Within r2SCAN, K2Ga2O7B2 (#150) (remark: without LO-TO splitting) is found to have a highest phonon wavenumber at q = 0 (without LO–TO splitting) of 1366 cm^-1. Within r2SCAN, Ag3PO4 (silver phosphate) (#31) (remark: without LO-TO splitting) is found to have a highest phonon wavenumber at q = 0 (without LO–TO splitting) of 997 cm^-1. FeON (#139) was studied in r2SCAN (remark: without LO-TO splitting), where its highest phonon wavenumber at q = 0 (without LO–TO splitting) equals 2040 cm^-1. Within r²SCAN+U, W2CrAlO8 (#13) (remark: without LO-TO splitting) is found to have a highest phonon wavenumber at q = 0 (without LO–TO splitting) of 841 cm^-1. V2Y5O12 (#12) was studied in r²SCAN+U (remark: has imaginary modes; without LO-TO splitting), where its highest phonon wavenumber at q = 0 (without LO–TO splitting) equals 742 cm^-1. Within r²SCAN+rVV10, InSbS (#12) (remark: without LO-TO splitting) is found to have a highest phonon wavenumber at q = 0 (without LO–TO splitting) of 280 cm^-1. In2IrO6 (P42/mnm) was studied in PBEsol+U (remark: without LO-TO splitting), where its highest phonon wavenumber at q = 0 (without LO–TO splitting) equals 747 cm^-1. SnRbIO6 (#182) was studied in r2SCAN (remark: without LO-TO splitting), where its highest phonon wavenumber at q = 0 (without LO–TO splitting) equals 702 cm^-1. BiAlCo2Nb2 (#122) was studied in r2SCAN (remark: without LO-TO splitting), where its highest phonon wavenumber at q = 0 (without LO–TO splitting) equals 357 cm^-1. K4BaU3O12 (Im-3m) was studied in r2SCAN (remark: has imaginary modes; without LO-TO splitting), where its highest phonon wavenumber at q = 0 (without LO–TO splitting) equals 787 cm^-1. V6Fe4Mn3O24 (#2) was studied in r²SCAN+U (remark: without LO-TO splitting), where its highest phonon wavenumber at q = 0 (without LO–TO splitting) equals 963 cm^-1. TlDyS2 (R-3m) was studied in r²SCAN+rVV10 (remark: without LO-TO splitting), where its highest phonon wavenumber at q = 0 (without LO–TO splitting) equals 278 cm^-1. TbRbSe2 (#166) was studied in r²SCAN+rVV10 (remark: without LO-TO splitting), where its highest phonon wavenumber at q = 0 (without LO–TO splitting) equals 176 cm^-1. Within r²SCAN+rVV10, MgCaP2Se6 (#146) (remark: without LO-TO splitting) is found to have a highest phonon wavenumber at q = 0 (without LO–TO splitting) of 484 cm^-1. ZnBi2F12 (#2) was studied in r²SCAN+rVV10 (remark: without LO-TO splitting), where its highest phonon wavenumber at q = 0 (without LO–TO splitting) equals 599 cm^-1. Within r2SCAN, Ga4CaO7 (#15) (remark: without LO-TO splitting) is found to have a highest phonon wavenumber at q = 0 (without LO–TO splitting) of 805 cm^-1. HfOSe (P213) was studied in r2SCAN (remark: without LO-TO splitting), where its highest phonon wavenumber at q = 0 (without LO–TO splitting) equals 537 cm^-1. Within r2SCAN, Sr3MnN3 (Cmcm) (remark: without LO-TO splitting) is found to have a highest phonon wavenumber at q = 0 (without LO–TO splitting) of 716 cm^-1. Within r2SCAN, BiSr3O3Cl3 (#62) (remark: without LO-TO splitting) is found to have a highest phonon wavenumber at q = 0 (without LO–TO splitting) of 621 cm^-1. Ni5O8 (#166) was studied in r²SCAN+U (remark: without LO-TO splitting), where its highest phonon wavenumber at q = 0 (without LO–TO splitting) equals 660 cm^-1. Within r2SCAN, ScVO4 (scandium vanadate) (#14) (remark: has imaginary modes; without LO-TO splitting) is found to have a highest phonon wavenumber at q = 0 (without LO–TO splitting) of 807 cm^-1. Experiment gives ScVO4 (I41/a) a highest zone-centre phonon of 826.1 cm⁻¹ (powder, Raman). Within r²SCAN+rVV10, CuAu-type copper indium diselenide (remark: without LO-TO splitting) is found to have a highest phonon wavenumber at q = 0 (without LO–TO splitting) of 212 cm^-1. Experimentally, CuInSe2 (I-42d) has a highest zone-centre phonon of 212 cm⁻¹ (unpolarised far-infrared reflectivity). Within r²SCAN+U, FeMg6O8 (#225) (remark: without LO-TO splitting) is found to have a highest phonon wavenumber at q = 0 (without LO–TO splitting) of 604 cm^-1. Within r2SCAN, Heusler TiFe2Ge (remark: without LO-TO splitting) is found to have a highest phonon wavenumber at q = 0 (without LO–TO splitting) of 306 cm^-1. Within r²SCAN+rVV10, InAgTeS (#9) (remark: without LO-TO splitting) is found to have a highest phonon wavenumber at q = 0 (without LO–TO splitting) of 302 cm^-1. Within r²SCAN+rVV10, Si2TeSe3 (#8) (remark: without LO-TO splitting) is found to have a highest phonon wavenumber at q = 0 (without LO–TO splitting) of 481 cm^-1. Zn4CsP3 (#123) was studied in r2SCAN (remark: without LO-TO splitting), where its highest phonon wavenumber at q = 0 (without LO–TO splitting) equals 319 cm^-1. Within r²SCAN+rVV10, SnBeAg2Se4 (#82) (remark: without LO-TO splitting) is found to have a highest phonon wavenumber at q = 0 (without LO–TO splitting) of 468 cm^-1. Cu2S (copper(I) sulfide) (#96) was studied in r2SCAN (remark: without LO-TO splitting), where its highest phonon wavenumber at q = 0 (without LO–TO splitting) equals 324 cm^-1. Mn4Sr3BaO12 (#187) was studied in r²SCAN+U (remark: without LO-TO splitting), where its highest phonon wavenumber at q = 0 (without LO–TO splitting) equals 796 cm^-1. GeB2F8 (#5) was studied in r²SCAN+rVV10 (remark: without LO-TO splitting), where its highest phonon wavenumber at q = 0 (without LO–TO splitting) equals 1220 cm^-1. Na2Tm2B2TeO10 (P21/c) was studied in r2SCAN (remark: without LO-TO splitting), where its highest phonon wavenumber at q = 0 (without LO–TO splitting) equals 1381 cm^-1.